Compound & Symmetry & System & Method & Remark & Result & experiment \\
\hline
Pt2PdSi & Pmc21 & - & PET-OMAD-S (machine-learned potential) & doubtful: the cell's symmetry or starting geometry may have kept it from a lower structure; without LO-TO splitting & highest phonon wavenumber at q = 0 (without LO–TO splitting) 431 cm-1 & - \\
PbSn & R-3m & +1.5% biaxial strain in the (10-10) plane & LDA & without LO-TO splitting & highest phonon wavenumber at q = 0 (without LO–TO splitting) 92 cm-1 & - \\
3R-moly disulfide & - & +3.6% axial strain along [11-20] at fixed cross-section & GFN1-xTB (tight binding) & doubtful: it relaxed to a cell whose proportions differ from the given one's by over 8%; without LO-TO splitting & highest phonon wavenumber at q = 0 (without LO–TO splitting) 391 cm-1 & unstrained MoS2 (P63/mmc): highest zone-centre phonon 470 cm⁻¹ (300 K, infrared reflectivity) \\
cubic nickelous oxide & - & +1.2% (001) biaxial strain & WC & not the ground state & spin polarisation in the vicinity of the Fermi level -3.05 % & - \\
Hf2Ti3N5 & R-3m & - & PET-MAD-S 1.6 (machine-learned potential) & - & V/N 10.4 Å3/atom & - \\
SnSSe & P3m1 & - & r²SCAN+rVV10 & - & bulk modulus 34 GPa & - \\
TiTa2Si6 & C222 & -3% axial strain along [010] at fixed cross-section & LDA & - & DOS near E_F (about ±0.2 eV) 0.218 states/eV per atom; energy relative to the unstrained structure 16.85 meV/atom; σ_uniaxial (tensile > 0) -13.68 GPa & - \\
B1 hafnium(IV) carbide & - & (001)-plane biaxial strain: +1%, cell clamped out of plane & PBEsol & without LO-TO splitting & highest phonon wavenumber at q = 0 (without LO–TO splitting) 453 cm-1 & - \\
manganous sulfide & P63/mmc & - & PBE & - & highest spin magnetic moment among all atomic sites 3.936 Bohr magnetons & MnS (α, Fm-3m): ordered moment 5 μB (for Mn, 4.2 K) \\
PdRuCo8 & P2/m & -1% biaxial strain in the (010) plane & MACE-MPA-0 (machine-learned potential) & - & energy relative to the unstrained structure 2.827 meV/atom; mean in-plane normal stress in the tension-positive convention -3.901 GPa & - \\
Hg3S2Se & I-4m2 & - & PBE+D3(BJ) & doubtful & polycrystalline shear modulus in the Voigt-Reuss-Hill approximation 11.92 GPa; E_Hill 33.28 GPa; single-crystal elastic constant C11 76.37 GPa; single-crystal elastic constant C12 35.49 GPa; single-crystal elastic constant C13 49.17 GPa; single-crystal elastic constant C33 61.47 GPa & - \\
Zr4MoN5 & R-3m & - & MACE-MPA-0 (machine-learned potential) & - & bulk modulus 238 GPa & - \\